DFT results

According to SCAN0, cubic Mg₃HgS₄ [P4̄3m] has a computed E_g of 3.83 eV.
Measurements on Ba2BiTaO6 (R-3) find a band gap of 3.2 eV (film, 40 nm, optical absorption). According to WC, Ba2BiTaO6 [R-3] (remark: doubtful: the cells may differ in a second way, such as a distortion that only some of them made, so their differences needn't come from the stated change) has a computed E_g of 2.52 eV.
At the DFT (PBEsol) level, BaRh2Si [R-3m] shows a mean atomic volume of 20.6 Å3/atom.
At the PBEsol+SOC level, rhombohedral Cs₂Na₂HgAs₂ [R3̄m] shows a mean atomic volume of 36.9 Å3/atom.
According to r2SCAN meta-GGA, trigonal ScPd₂In₂ [P3̄m1] has a computed E_g of 0.00 eV.
In the lab, Ti3Ir (Pm-3n) shows a volume of 15.71 Å³/atom (diffraction). According to vdW-DF, Ti3Ir [Cmcm] has a mean atomic volume of 16.2 Å3/atom.
At the HSE12s level, tetragonal TiCuAg [I4mm] shows a bulk modulus B of 107 GPa.
According to WC, tetragonal Ni₂B [I4/mcm] (+2% (001) biaxial strain) has an average DOS within approximately ±0.2 eV of the Fermi level of 0.671 states/eV per atom.